{"formula": "ZrNb2N3", "sg": "Immm", "case": "(100)-plane biaxial strain: -2.4%", "xc": "DFT-PBE", "lattice constant a [Å]": 3.211, "cell parameter along the b axis [Å]": 4.363, "cell length c [Å]": 9.372, "density ρ [g/cc]": 8.072, "mean nearest-neighbour distance [Å]": 2.183, "minimum first-shell coordination distance d_min of N [Å]": 2.181}
{"formula": "VOCl", "case": "two-dimensional (2D) nanosheet", "xc": "PW91", "density of electronic states g(E) within roughly 0.2 eV on either side of the Fermi level [states/eV per atom]": 0.814, "spin polarization around the Fermi energy [%]": 99.91, "maximum local spin moment [μB]": 1.834}
{"formula": "Ti3Ta3Al2C4", "sg": "P-3m1", "xc": "MS2", "density of electronic states g(E) within roughly 0.4 eV on either side of the Fermi level [states/eV per atom]": 0.277}
{"formula": "NbV2Ge2", "sg": "P4/mbm", "xc": "DFT-PBE", "lattice constant a [Å]": 6.813, "cell length c [Å]": 3.270}
{"formula": "InGa3Al2Sb6", "sg": "Cm", "xc": "PET-MAD-S 1.6 (machine-learned potential)", "frequency of the lowest Γ-point optical mode (negative values denote imaginary frequencies) [cm^-1]": 36.03}
{"formula": "Ta2MoCd", "sg": "Fm-3m", "xc": "DFT-PBEsol", "density of states at the Fermi level [states/eV per atom]": 0.260, "mean Fermi velocity ⟨v_F⟩ [10⁵ m/s]": 2.462}
{"formula": "cubic perovskite SrTiO3", "case": "-4.5% axial strain in the [111] direction", "lab value": "unstrained SrTiO3 (Pm-3m): density = 5.13 g/cm³ (synthetic); unstrained SrTiO3 (cubic perovskite, Pm-3m): a = 3.905 Å (single crystal, XRD)", "xc": "DFT (LDA)", "lattice constant a [Å]": 3.836, "density ρ [g/cc]": 5.409, "mean nearest-neighbour distance [Å]": 2.067, "minimum first-shell coordination distance d_min of O [Å]": 1.918, "longest O–neighbour distance in the first coordination sphere [Å]": 1.918, "strain averaged over the two transverse directions [%]": 1.212}
{"formula": "VRu5Co4", "sg": "P4/mmm", "xc": "PET-OMat-S (machine-learned potential)", "remark": "without LO-TO splitting", "top zone-centre optical mode [cm^-1]": 218}
{"formula": "NbMo7N8", "sg": "P3m1", "case": "-2% uniaxial strain along [0001]", "xc": "DFT-PBEsol", "atomic volume [A^3/atom]": 9.9}
{"formula": "HfVO4", "sg": "P21", "case": "spins ferromagnetic", "xc": "TPSS", "net magnetization [μB/atom]": 0.17}
{"formula": "Sn2GeSiO8", "sg": "I-4", "xc": "DFT-PBE", "remark": "doubtful", "hole effective mass (harmonic mean over directions) [m_e]": 0.857}
{"formula": "Li5TaO5", "sg": "C2/m", "case": "+1.6% axial strain in the [100] direction", "xc": "optB88-vdW", "atomic volume [A^3/atom]": 10.1}
{"formula": "L10 AgSbTe2", "lab value": "volume = 27.91 Å³/atom (293 K, diffraction)", "xc": "DFT-PBE", "atomic volume [A^3/atom]": 28.6}
{"formula": "Sn3Se2", "sg": "P21/m", "xc": "RPBE", "density of electronic states g(E) within roughly 0.2 eV on either side of the Fermi level [states/eV per atom]": 0.213}
{"formula": "MgZnO2", "sg": "R-3m", "case": "(0001)-plane biaxial strain: +2.25%", "xc": "LDA (VWN)", "average electron effective mass [m_e]": 0.25}
{"formula": "Ru2CoSn", "sg": "Fm-3m", "xc": "DFT-PBE", "remark": "doubtful: the run may have ended in a false, metastable or unconverged electronic or spin state", "density of electronic states g(E) within roughly 0.2 eV on either side of the Fermi level [states/eV per atom]": 1.413, "mean Fermi velocity ⟨v_F⟩ [10⁵ m/s]": 1.894, "maximum local spin moment [μB]": 0.001}
{"formula": "Pb2TiSnO6", "sg": "Pmm2", "case": "-1.5% biaxial strain in the (100) plane", "xc": "MACE-MPA-0 (machine-learned potential)", "total energy per atom referenced to zero strain [meV atom⁻¹]": 3.768, "average of the two in-plane principal stresses (tension taken as positive) [GPa]": -3.046}
{"formula": "elpasolite Rb2KInF6", "xc": "DFT-PBEsol", "average electron effective mass [m_e]": 0.54}
{"formula": "Sn2GeSi3N8", "sg": "Pm", "xc": "DFT-PBEsol", "calculated smallest valence-to-conduction band gap at the same k-point [eV]": 1.995}
{"formula": "orthorhombic PtSi", "sg": "Pnma", "case": "-2% biaxial strain in the (001) plane", "xc": "PET-OMAD-S (machine-learned potential)", "remark": "without LO-TO splitting", "top zone-centre optical mode [cm^-1]": 419}
{"formula": "TlPbI2Br", "sg": "P4/mmm", "xc": "MACE-MPA-0 (machine-learned potential)", "remark": "without LO-TO splitting", "top zone-centre optical mode [cm^-1]": 91}
{"formula": "β-RuTa", "xc": "DFT-PBE", "enthalpy of formation [eV per atom]": -0.27}
{"formula": "CdSnO2", "sg": "P4mm", "case": "same cell size and shape as MgSnO2", "xc": "HSE06@PBE", "calculated bandgap energy [eV]": 1.05}
{"formula": "Sn2WMoS8", "sg": "Pmm2", "xc": "rVV10", "longest Sn–neighbour distance in the first coordination sphere [Å]": 2.838}
{"formula": "NaLaHf2Se6", "sg": "Amm2", "xc": "DFT-PBE", "hole effective mass (harmonic mean over directions) [m_e]": 0.620}
{"formula": "Nb5MoN6", "sg": "Amm2", "case": "+1% axial strain in the [010] direction", "xc": "PET-OMAD-S (machine-learned potential)", "total energy per atom referenced to zero strain [meV atom⁻¹]": 1.276, "longitudinal stress in uniaxial tension (+) or compression (−) [GPa]": 3.851}
{"formula": "B1 HgTe", "lab value": "HgTe (F-43m): formation enthalpy = -33.9 kJ/mol (298 K)", "xc": "DFT-r2SCAN", "remark": "doubtful: it includes the strain energy of another functional's geometry", "enthalpy of formation [eV per atom]": -0.03}
{"formula": "Ba2NI", "sg": "R-3m", "xc": "DFT (LDA)", "remark": "doubtful: it includes the strain energy of another functional's geometry", "enthalpy of formation [eV per atom]": -1.35}
{"formula": "CuInCr4S8", "sg": "F-43m", "lab value": "ordered moment = 2.54 μB (A-site ordered spinel (breathing pyrochlore), for Cr, 2 K, powder neutron diffraction)", "xc": "DFT-PBE", "maximum local spin moment [μB]": 2.705}
{"formula": "CoNi2Cu", "sg": "C2/m", "case": "(001)-plane biaxial strain: +2%", "xc": "DFT (LDA)", "net magnetization [μB/atom]": 0.68}
{"formula": "CaCd2As2", "sg": "P-3m1", "case": "+3% biaxial strain in the (0001) plane", "xc": "WC", "frequency of the lowest Γ-point optical mode (negative values denote imaginary frequencies) [cm^-1]": 62.20}
{"formula": "GaAlAs2", "sg": "Cm", "xc": "DFT (LDA)", "calculated smallest valence-to-conduction band gap at the same k-point [eV]": 0.967}